Calculated properties

In experiments on undoped Bi2O3 (P21/c), the band gap is 2.9 eV. A Sb substitutional on Bi (Sb_{Bi}) (3-fold site) in HP-Bi₂O₃ (1/16 substitution) was studied in LDA, where its calculated width of the largest electronic gap close to EF equals 1.639 eV and its calculated gap between the highest occupied and lowest unoccupied levels equals 1.639 eV.
Within r²SCAN+D3(BJ), HfBr₂I₂ [P2/c, no. 13] is found to have a calculated width of the largest electronic gap close to EF of 2.687 eV and a calculated gap between the highest occupied and lowest unoccupied levels of 2.687 eV.
A neutral S vacancy (next to 4 Cd) in MgCd3S3Se [Cm] (48-atom cell) was studied in sX-LDA, where its calculated width of the largest electronic gap close to EF equals 2.174 eV and its calculated gap between the highest occupied and lowest unoccupied levels equals 2.174 eV.
Si substituting for Ga in In5GaSe3S3 [P3m1] (1 in 4) was studied in revPBE0 (remark: doubtful), where its calculated width of the largest electronic gap close to EF equals 1.042 eV, its M_tot per cell equals 0.500 μB and its largest on-site spin moment equals 0.032 μB.
When PtS (tetragonal, B17, P42/mmc) is measured, the band gap is 0.64 eV (polycrystal, thermal gap, p-type). A Zr substitutional on Pt (Zr_{Pt}) (site 1 of 3) in PtS [P4₂/m, no. 84] (1/16 substitution) was studied in HSE06, where its calculated width of the largest electronic gap close to EF equals 0.879 eV and its calculated gap between the highest occupied and lowest unoccupied levels equals 0.000 eV.
MgCdZnTe₃ [Imm2, no. 44] was studied in HSE06, where its calculated width of the largest electronic gap close to EF equals 2.150 eV and its calculated gap between the highest occupied and lowest unoccupied levels equals 2.150 eV.
A Sn substitutional on Zr (Sn_{Zr}) (next to 3 S and 3 Se) in a sheet of Zr₂TiS₃Se₃ (1/6 substitution) was studied in HISS, where its calculated width of the largest electronic gap close to EF equals 1.128 eV and its calculated gap between the highest occupied and lowest unoccupied levels equals 1.128 eV.
When undoped HfSe2 (P-3m1) is measured, the band gap is 1.1 eV. Within CAM-B3LYP, a Te substitutional on Hf (Te_{Hf}) in 1T-HfSe₂ (dopant: Te, 11.1%) is found to have a calculated width of the largest electronic gap close to EF of 4.010 eV and a calculated gap between the highest occupied and lowest unoccupied levels of 4.010 eV.
Within HSE06, NaBiHf₂O₆ [Imm2, no. 44] is found to have a calculated width of the largest electronic gap close to EF of 4.179 eV and a calculated gap between the highest occupied and lowest unoccupied levels of 4.179 eV.
In experiments on undoped SiO2 (amorphous, fused silica), the band gap is 8.9 eV. An Al substitutional on Si (Al_{Si}) in SiO₂ [Pnnm, no. 58] (1/16 substitution) was studied in PBE0, where its calculated width of the largest electronic gap close to EF equals 5.356 eV, its calculated gap between the highest occupied and lowest unoccupied levels equals 2.562 eV, its M_tot per cell equals 1 μB and its largest on-site spin moment equals 0.405 μB.
A Se substitutional on S (Se_{S}) in Na₂HSI [P1̄, no. 2] (1/6 substitution) was studied in LDA, where its calculated width of the largest electronic gap close to EF equals 3.005 eV and its calculated gap between the highest occupied and lowest unoccupied levels equals 3.005 eV.
Neutral interstitial F (Fᵢ) in LaSc₂BiO₆ [Pmm2, no. 25] (cell size N_atoms = 30) was studied in DD-r²SCANH, where its calculated width of the largest electronic gap close to EF equals 3.102 eV, its calculated gap between the highest occupied and lowest unoccupied levels equals 1.786 eV, its M_tot per cell equals 1 μB and its largest on-site spin moment equals 0.182 μB.
Within PBEsol, Zn₂Si₃O₈ [C2/m, no. 12] is found to have a calculated width of the largest electronic gap close to EF of 3.051 eV and a calculated gap between the highest occupied and lowest unoccupied levels of 3.051 eV.
A Bi substitutional on Te (Bi_{Te}) (next to 1 In and 2 Sc) in ScInTe₃ [Cc, no. 9] (1/18 substitution) was studied in r²SCAN, where its calculated width of the largest electronic gap close to EF equals 0.236 eV and its calculated gap between the highest occupied and lowest unoccupied levels equals 0.000 eV.
A S substitutional on Te (S_{Te}) (next to 3 Cd and 1 Zn) in ordered Cd₀.₇₅Zn₀.₂₅Se₀.₂₅Te₀.₇₅ [Pmm2, no. 25] (1/12 substitution) was studied in PBEsol, where its calculated width of the largest electronic gap close to EF equals 0.585 eV and its calculated gap between the highest occupied and lowest unoccupied levels equals 0.585 eV.
Within LDA, a Lu substitutional on Mg (Lu_{Mg}) (site 2 of 2) in MgBiO₃ [R3, no. 146] (1/8 substitution) is found to have a calculated width of the largest electronic gap close to EF of 0.891 eV and a calculated gap between the highest occupied and lowest unoccupied levels of 0.000 eV.
ThIn₂PbTe₄ [P2/m, no. 10] was studied in r²SCAN-L, where its calculated width of the largest electronic gap close to EF equals 0.731 eV and its calculated gap between the highest occupied and lowest unoccupied levels equals 0.731 eV.
Ti₃Pt₂NiSi₃ [P3m1, no. 156] was studied in HISS, where its calculated width of the largest electronic gap close to EF equals 1.397 eV and its calculated gap between the highest occupied and lowest unoccupied levels equals 1.397 eV.
The neutral Ag self-interstitial (Agᵢ) in AgBO₂ [C2/m, no. 12] (cell size N_atoms = 32) was studied in HSE06, where its calculated width of the largest electronic gap close to EF equals 2.197 eV and its calculated gap between the highest occupied and lowest unoccupied levels equals 0.000 eV.
Hf3GeO8 [P2/m] was studied in HSE06, where its calculated width of the largest electronic gap close to EF equals 4.285 eV and its calculated gap between the highest occupied and lowest unoccupied levels equals 4.285 eV.
Be8PO7 [Cm] (close pair) was studied in PBEsol, where its calculated width of the largest electronic gap close to EF equals 2.710 eV and its calculated gap between the highest occupied and lowest unoccupied levels equals 2.710 eV.
Within HSE06+D3(BJ), a Pb substitutional on Sn (Pb_{Sn}) (site 1 of 2) in ordered Hf₀.₅Zr₀.₅SnSe₄ [P3m1, no. 156] (1/6 substitution) is found to have a calculated width of the largest electronic gap close to EF of 0.687 eV and a calculated gap between the highest occupied and lowest unoccupied levels of 0.687 eV.
The neutral O self-interstitial (Oᵢ) in AlZrTaO₆ [P4₂nm, no. 102] (cell size N_atoms = 36) was studied in r²SCAN, where its calculated width of the largest electronic gap close to EF equals 3.675 eV and its calculated gap between the highest occupied and lowest unoccupied levels equals 3.675 eV.
Within DD-r²SCANH, a neutral Cd vacancy (V_{Cd}) (next to 1 S and 3 Se) in ordered Mg₀.₅Cd₀.₅S₀.₅Se₀.₅ [Pm, no. 6] (cell size N_atoms = 32) is found to have a calculated width of the largest electronic gap close to EF of 2.853 eV and a calculated gap between the highest occupied and lowest unoccupied levels of 2.853 eV.
Within HSE06, a Cd substitutional on Mn (Cd_{Mn}) in H₂MnPCO₆ [C2/m, no. 12] (1/4 substitution) is found to have a calculated width of the largest electronic gap close to EF of 4.470 eV, a calculated gap between the highest occupied and lowest unoccupied levels of 4.470 eV, a M_tot per cell of 15 μB and a largest on-site spin moment of 4.481 μB.
Neutral interstitial O (Oᵢ) in Ga₅AlN₆ [Pmm2, no. 25] (cell size N_atoms = 48) was studied in HSE06, where its calculated width of the largest electronic gap close to EF equals 3.271 eV and its calculated gap between the highest occupied and lowest unoccupied levels equals 3.271 eV.
Within DD-PBE0, ordered In₀.₅Al₀.₅As₀.₃₇₅Sb₀.₆₂₅ [Cm, no. 8] is found to have a calculated width of the largest electronic gap close to EF of 0.619 eV and a calculated gap between the highest occupied and lowest unoccupied levels of 0.619 eV.
In the lab, Ba5Ta4O15 (P-3m1) shows a band gap of 3.9 eV (layered perovskite type, powder). Within GW (G₀W₀@HSE06), Ba₅Ta₄O₁₅ [P3̄m1, no. 164] is found to have a calculated width of the largest electronic gap close to EF of 5.112 eV and a calculated gap between the highest occupied and lowest unoccupied levels of 5.112 eV.
Within HSE06, a neutral S vacancy (V_{S}) (5-fold site) in CsPS₃ [Immm, no. 71] (cell size N_atoms = 40) is found to have a calculated width of the largest electronic gap close to EF of 2.805 eV and a calculated gap between the highest occupied and lowest unoccupied levels of 2.805 eV.
Measurements on undoped Nb2O5 (orthorhombic, Pbam) find a band gap of 3.5 eV. Within LDA, an Y substitutional on Nb (Y_{Nb}) in Nb₂O₅ [C2/m, no. 12] (1/8 substitution) is found to have a calculated width of the largest electronic gap close to EF of 2.664 eV and a calculated gap between the highest occupied and lowest unoccupied levels of 2.664 eV.
An Au substitutional on Si (Au_{Si}) in thortveitite-type Y₂Si₂O₇ (1/6 substitution) was studied in r²SCAN, where its calculated width of the largest electronic gap close to EF equals 2.658 eV and its calculated gap between the highest occupied and lowest unoccupied levels equals 0.808 eV.
Experiment gives undoped AlN (hexagonal, P63mc) a band gap of 6.28 eV (0 K). A neutral Al vacancy (V_{Al}) (site 1 of 5) in AlN [R3m, no. 160] (cell size N_atoms = 70) was studied in HSE06, where its calculated width of the largest electronic gap close to EF equals 2.520 eV, its calculated gap between the highest occupied and lowest unoccupied levels equals 1.371 eV, its M_tot per cell equals 3 μB and its largest on-site spin moment equals 0.542 μB.